DFT results

* SrCaMgPAs [Cmc21], (100)-plane biaxial strain: +1.2%: DFT-r2SCAN calculated smallest direct gap 1.846 eV
* ordered W0.5Mo0.5Se2 [Cmm2]: N12-SX calculated smallest direct gap 1.907 eV [experiment: W0.5Mo0.5Se2 (alloy, P63/mmc): smallest direct gap 1.56 eV (optical absorption at room temperature)]
* TiSnPtS6 (titanium tin platinum sulfide) [P-31c]: SCAN+rVV10 calculated smallest direct gap 0.973 eV
* PNO2F6 [C2/m], (001)-plane biaxial strain: +1%: B1WC calculated smallest direct gap 5.403 eV